Formula, Space group, System, Method, Average volume per atom [Å³/atom], experiment
δ-dinickel silicide, -, -0.75% biaxial strain parallel to (100), r2SCAN+rVV10, 10.5, unstrained Ni2Si (Pnma): volume 10.92 Å³/atom (diffraction)
YMg2La, Fm-3m, -, r²SCAN, 29.5, -
VTiTaO6, P42nm, -, SOGGA, 10.6, -
SrAg2SiS3Se, P1, -, r²SCAN, 22.8, -
TaAu3Se4, #46, -, PET-OMat-S (machine-learned potential), 25.5, -
Al2GaP3, #9, -, GFN1-xTB (tight binding), 21.8, -
Sn3As4, #215, 3 GPa, PBEsol+D3, 24.9, -
barium manganese arsenide (BaMn2As2), #139, -1% biaxial strain parallel to (100), PBEsol, 20.6, -